Calculated properties

BeO2 [#205] by DFT (r2SCAN) => density 3.469 g/cm³, mean distance to the nearest neighbour 1.585 Å, lattice constant a 4.282 Å, mean distance from the Be site to its 6 nearest neighbours 1.819 Å
Hf2SnS3Se3 [#146] by r2SCAN+rVV10 (remark: without LO-TO splitting) => highest zone-center phonon 315 cm⁻¹
zinc-blende GaSb [F-43m], -2% biaxial strain in the (001) plane by DFT (PBEsol) (remark: without LO-TO splitting) => highest zone-center phonon 226 cm⁻¹; vs expt.: GaSb (F-43m): highest zone-centre phonon = 226 cm⁻¹ (by Raman scattering, on a bulk sample)
ZrGeO4 [#65] by DFT (PBEsol) => static dielectric constant 24
HgZn3STe3 [#160] by r2SCAN+SOC => formation energy -0.5 eV per atom
HfSc3Co2 [Fmm2] by PBEsol+DMFT => largest lasting moment of a d shell in the paramagnet 0.079 μB, largest instantaneous moment of a d shell 1.412 μB, mass enhancement of the quasiparticles 1.051
In8PAs6Sb [#160] by PET-OMat-S (machine-learned potential) => volume 30 Å³ per atom
YIn2Al [#123] by DFT (PBEsol) => formation energy -0.4 eV per atom
BaAgInGa2 [#44] by DFT (LDA) => density of states within about 0.2 eV of the Fermi level 0.393 states/eV per atom
Ba4BiTe2Br [#139] by DFT (PBEsol) => volume 41 Å³ per atom
RbFeO6Cl [P312] by LDA+U (remark: doubtful) => electron effective mass 3.25 electron masses
YZrTaO6 [#102] by SevenNet-l3i5 (machine-learned potential) => bulk modulus 187 GPa
CaSn2Se3 [#71] by hybrid DFT (HSE06) (remark: without LO-TO splitting) => highest zone-center phonon 185 cm⁻¹
Ga3NP2 [#44] by hybrid DFT (HSE06) => calculated band gap 1.2 eV
Lu2WMo [#99] by r2SCAN-L => density of states within about 0.2 eV of the Fermi level 0.775 states/eV per atom, mean Fermi velocity 3.688 10⁵ m/s
Ba2RuRhGe2 [#115] by BEEF-vdW => formation energy -0.6 eV per atom
La2AgIn3 [#156], at 3 GPa by HISS => calculated band gap 0.0 eV
Ag2HgSiS4 [#121] by DFT (r2SCAN) (remark: doubtful: two programs disagree under PBEsol) => lattice thermal conductivity along the c axis at 300 K 0.401 W/(m K)
PbCl4 [#121], at 3 GPa by HSE06+D3 (remark: without LO-TO splitting) => highest zone-center phonon 355 cm⁻¹
cubic perovskite SrSiO3 by MACE-MPA-0 (machine-learned potential) => formation energy -2.9 eV per atom; vs expt.: SrSiO3 (C2/c): formation enthalpy = -1633 kJ/mol, or -3.386 eV/atom (298 K, Kubaschewski's thermochemical tables)
famatinite-type In3GaAs4 [I-42m] by DFT (r2SCAN) => formation energy -0.4 eV per atom
LaZr3Al8 [P3m1] by PET-OMat-S (machine-learned potential) => bulk modulus 92 GPa
Li2ZnGeTe4 [#82] by DFT (PBEsol) (remark: doubtful) => mean electronic relative permittivity 8.250, long-wavelength refractive index (mean over directions) 2.872
InB3AsPSb2 [#1] by DFT (r2SCAN) => formation energy 0.2 eV per atom
HfRhNiCu [#47] by HSEsol (remark: without LO-TO splitting) => highest zone-center phonon 248 cm⁻¹
GeSi2C3 [#156] by HISS => calculated smallest direct gap 4.626 eV
Au5AgAl [P4/mmm] by DFT (r2SCAN) => resistivity from phonons at 300 K (in the basal plane) 7.411 μΩ cm, resistivity from phonons at 300 K (along c) 7.885 μΩ cm, electron-phonon coupling constant λ 0.369, electrons' mean free path at 300 K 14.87 nm
CsBeBrCl2 [#9], +2.4% uniaxial strain along [100], other dimensions held by DFT (r2SCAN) => static dielectric constant 5
BaSr3O4 [Cmmm] by TM => formation energy -2.8 eV per atom
YO [#194] by DFT (PBEsol) => density of states within about 0.2 eV of the Fermi level 0.305 states/eV per atom, Drude plasma energy (mean over directions) 4.649 eV, Drude plasma energy (in the basal plane) 3.228 eV, Drude plasma energy (along c) 6.633 eV, resistivity times mean free path, ρλ (mean over directions) 14.19 10⁻¹⁶ Ω m², resistivity times mean free path, ρλ (in the basal plane) 30.31 10⁻¹⁶ Ω m²
In4AlPAs4 [#160] by PBEsol0 => calculated smallest direct gap 1.588 eV
IrPtAl2 [Cmme] by DFT (PBEsol) => formation energy -0.8 eV per atom